Task: estimate the mBJ result for Hf2PbSiO8 in Cmm2.
Answer: electron effective mass 0.52 m_e

Q: What does SevenNet-l3i5 (machine-learned potential) give for LN-type zinc metastannate (uniaxially strained by +1.5% along [0001])?
A: The volume is 11.8 Å³/atom.

Q: What does r2SCAN+SOC give for SrMn2C2 in I4/mmm?
A: The magnetic moment is 0.82 μB/atom.

Q: What does DFT-r2SCAN give for CuAl4Si in R-3m (lattice parameters set to PtAl4Si values)?
A: The mean distance to the nearest neighbour is 2.505 Å and the mean distance from the Cu site to its 8 nearest neighbours is 2.517 Å.

Q: What does MEAM (force field) give for Cr2Co in Fd-3m?
A: The lowest optical phonon at the zone centre (negative if imaginary) is 377.6 cm⁻¹.

Q: What does DFT-PBEsol give for La2CoSi in R3m?
A: The volume is 26.7 Å³/atom.

Q: What does DFT-HSE06 give for Y3TiN4 in Cmmm (on the lattice of Y3ZrN4)?
A: The density of states within about 0.2 eV of the Fermi level is 0.187 states/eV per atom.

Task: estimate the r2SCAN+rVV10 result for SnBiO2Cl in I4mm (lattice parameters set to SnBiO2Br values).
Answer: mean distance to the nearest neighbour 2.451 Å and mean distance from the Cl site to its 21 nearest neighbours 3.706 Å

Task: estimate the r2SCAN+SOC result for Cu8SnSi in P4/m.
Answer: energy of mixing from Cu4Si and Cu4Sn in the I4/m structure 5.563 meV/atom

Q: What does DFT-PBEsol give for PbSi3 in C2/m?
A: The volume is 24.1 Å³/atom.

Task: estimate the HSE06+D3(BJ) result for Ti2Mo2S5Se3 in P3m1.
Answer: calculated band gap 0.00 eV

Q: What does r2SCAN+D3(BJ) give for Al4Se4BrClI2 in P1?
A: The calculated smallest direct gap is 2.393 eV.

Task: estimate the DFT-PBEsol result for In2Te5 (diindium pentatelluride) in I4/m (remark: without LO-TO splitting).
Answer: highest zone-center phonon 187 cm-1

Q: What does DFT-HSE06 give for ZnIn2SnN4 in I-42m?
A: The volume is 14.5 Å³/atom.

Task: estimate the DFT-PBEsol result for CsLiNiF6 in P312.
Answer: bulk modulus 27 GPa

Task: estimate the DFT-r2SCAN result for LiCuH in P4/mmm.
Answer: volume 9.3 Å³/atom

Task: estimate the DFT-PBEsol result for GaAl5 in P-3m1.
Answer: resistivity from phonons at 300 K (in the basal plane) 3.913 μΩ cm, resistivity from phonons at 300 K (along c) 3.491 μΩ cm, electron-phonon coupling constant λ 0.519 and electrons' mean free path at 300 K 15.31 nm

Task: estimate the BEEF-vdW result for Sr3CaLi2 in P4/mmm (lattice parameters set to Sr3CaZn2 values).
Answer: density of states within about 0.2 eV of the Fermi level 1.081 states/eV per atom

Task: estimate the DFT-PBEsol result for K2AgAuTe2 in P-6m2.
Answer: formation energy -0.62 eV/atom

Task: estimate the DFT-HSE06 result for Ca4N2ClI in P-6m2 (uniaxially strained by -2% along [11-20]).
Answer: lowest optical phonon at the zone centre (negative if imaginary) 59.96 cm⁻¹

Task: estimate the rev-vdW-DF2 result for Hf2TiSe4S2 in C2/m (remark: doubtful: it includes the strain energy of another functional's geometry).
Answer: energy of mixing from Hf2TiS6 and Hf2TiSe6 in the C2/m structure -4.439 meV/atom

Q: What does MACE-MPA-0 (machine-learned potential) give for LuY3Ag2 in P4/mmm?
A: The shear modulus (Hill average) is 25.11 GPa, the Young's modulus (Hill average) is 63.54 GPa, the elastic constant C11 is 81.48 GPa, the elastic constant C12 is 26.58 GPa, the elastic constant C13 is 34.68 GPa and the elastic constant C33 is 54.98 GPa.

Task: estimate the DFT-r2SCAN result for Zr4CN in I-4m2.
Answer: density 6.387 g/cm³, mean distance to the nearest neighbour 2.267 Å, lattice constant a 4.577 Å, lattice constant c 9.700 Å and mean distance from the Zr site to its 3 nearest neighbours 2.285 Å

Q: What does DFT-r2SCAN give for Sr2Sc2O5 in C2/m (at 2.5 GPa)?
A: The volume is 13.7 Å³/atom.

Task: estimate the PET-OMAD-S (machine-learned potential) result for Ga4Al2As3P3 in P3m1.
Answer: volume 21.5 Å³/atom

Q: What does PBEsol on HSE06 bands + spin-orbit coupling give for wurtzite cadmium selenide in P6_3mc (at 0.5 GPa)?
A: The electron mobility at 300 K (mean over directions) is 714.3 cm²/(V s), the electron mobility at 300 K (in the basal plane) is 708.4 cm²/(V s), the electron mobility at 300 K (along c) is 726.0 cm²/(V s), the hole mobility at 300 K (mean over directions) is 39.64 cm²/(V s), the hole mobility at 300 K (in the basal plane) is 42.50 cm²/(V s) and the hole mobility at 300 K (along c) is 33.91 cm²/(V s).
In experiments on CdSe (P63mc), the hole mobility is 75 cm²/(V s) (single crystal, 298 K, drift mobility, semi-insulating, vapour-grown, transient EBC time-of-flight). In experiments on CdSe (P63mc) at ambient pressure, the electron mobility is 650 cm²/(V s) (295 K) and the hole mobility is 50 cm²/(V s) (300 K). In experiments on CdSe (hexagonal (α), P63mc) at ambient pressure, the electron mobility is 650 cm²/(V s).

Task: estimate the PBE0-1/3+SOC result for Pb4SnS5 in C2/m (remark: doubtful: differences from other cells or methods may come from unequal k-meshes, smearings or other settings).
Answer: calculated band gap 1.05 eV
Experiment gives Pb0.8Sn0.2S (alloy, Pnma) a band gap of 1.22 eV (295 K, diffuse reflectance).

Q: What does DD-r2SCANH give for Sc4TiO8 in C2/m (-1.5% (010) biaxial strain)?
A: The calculated smallest direct gap is 5.345 eV.

Task: estimate the DFT-r2SCAN result for GaAl3As4 in P-43m (-1.5% biaxial strain in the (001) plane).
Answer: volume 22.5 Å³/atom

Q: What does DFT-HSE06 give for KAlSiO4 in I-4?
A: The formation energy is -2.93 eV/atom.
Experiment gives KAlSiO4 (kaliophilite) a formation enthalpy of -2050 kJ/mol, or -3.04 eV/atom (single crystal, 298 K).

Task: estimate the DFT-r2SCAN result for CsK3AuCl3 in Pm-3m (remark: without LO-TO splitting).
Answer: highest zone-center phonon 161 cm-1

Task: estimate the r2SCAN+D3(BJ) result for CsK2RbAu2P2 in Pm.
Answer: calculated band gap 1.17 eV